Computed values

DFT-r2SCAN gives chalcopyrite CuGaS₂ a cell volume per atom of 19 Å³/atom. As measured, it has a volume of 18.72 Å³/atom (diffraction).

r2SCAN+D3(BJ) gives Bi2 S4 Sb4 Te5 (#8) a cell volume per atom of 30 Å³/atom.

DFT-HSE06 predicts that the (010) surface of Sr2Bi2O2Se3 (C2/m) (8.1 Å film) has a conduction band minimum below the vacuum level of 2.6 eV.

mTASK predicts that Al7As5Sb2 (R3m) has a computed largest energy gap near the Fermi level of 1.537 eV and a computed HOMO-LUMO gap of 1.537 eV.